DFT results

With HSEsol, we obtain for Ba2AlNbO6 in Fm-3m (on the lattice of Ba2AlBiO6) a computed band gap of 4.5 eV.

With M06, we obtain for MgZn2Te3 in P3m1 a computed band gap of 2.7 eV.

Calculations on LuCo2Ge2 in Fmmm with HSEsol yield a computed band gap of 0.0 eV.

Calculations on Na2CdSnTe4 in I-4 (keeping the Na2ZnSnTe4 lattice) with HSE06 hybrid DFT yield a computed band gap of 2.0 eV.

Calculations on CaAgLaGa in F-43m with HSE06 hybrid DFT yield a computed band gap of 0.0 eV.

Calculations on ordered Rb0.5Na0.5ZnSb in P-3m1 (keeping the RbNaZn2As2 lattice) with PBE0 yield a computed band gap of 1.6 eV.

Calculations on BaZn2Ge2 in Fmmm with r2SCAN meta-GGA yield a computed band gap of 0.0 eV.

Calculations on ordered Hg0.4Cd0.6S0.8Se0.2 in R3m (keeping the Hg2Zn3S4Se lattice) with r2SCAN meta-GGA yield a computed band gap of 0.4 eV.

With evGW@r2SCAN, we obtain for Ba2ZrGeO6 in P4/mmm a computed band gap of 4.0 eV.

Calculations on Sr2Si3Al5 in P-4m2 (keeping the Sr2Ga3Al5 lattice) with HISS yield a computed band gap of 0.0 eV.

Calculations on GeSi3O8 in C2/m with optB88-vdW yield a computed band gap of 3.5 eV.

Calculations on Sr2TiAlO6 in Fm-3m with HSE06 hybrid DFT yield a computed band gap of 0.0 eV.

With TASK, we obtain for K2RbTlI4 in P2/m a computed band gap of 5.5 eV.

Calculations on LaTaO4 in I41/a (P = 1.5 GPa) with HSE06 hybrid DFT yield a computed band gap of 6.4 eV.

With HSE06 hybrid DFT, we obtain for Sr2LaFe3O9 in P-3m1 a computed band gap of 0.0 eV.

Calculations on Y2RuZn2 in I4/mmm (on the lattice of Sc2RuZn2) with BEEF-vdW yield a computed band gap of 0.0 eV.

With DFT (PBEsol), we obtain for GeSb2Se2Te2 in R-3m (-1% biaxial strain in the (10-10) plane) a computed band gap of 0.0 eV.

With optB88-vdW, we obtain for FrZnI3 in P63/mmc a computed band gap of 1.6 eV.

With r2SCANh, we obtain for ordered Ga0.75Al0.25As0.75Sb0.25 in R3m ([0001], [1-100] shear strain component = +1.2%) a computed band gap of 0.8 eV.

When Ga2O3 (C2/m) is measured, the band gap is 4.9 eV (direct). With DD-r2SCANH, we obtain for Rh2O3(II)-type Ga2O3 a computed band gap of 5.4 eV.

In the lab, Cd3ZnO4 (alloy, Fm-3m) shows an optical gap of 2.8 eV. With AM05, we obtain for Cd3ZnO4 in Cmmm a computed band gap of 0.0 eV.

Calculations on AsRhF6 in R-3 with WC yield a computed band gap of 1.1 eV.

Calculations on CaAg2Te2 in P-3m1 (on the lattice of SrAg2Te2) with r2SCANh yield a computed band gap of 1.9 eV.

With HSE06 hybrid DFT, we obtain for MgHgBeS3 in Imm2 (-1.5% biaxial strain in the (001) plane) a computed band gap of 2.6 eV.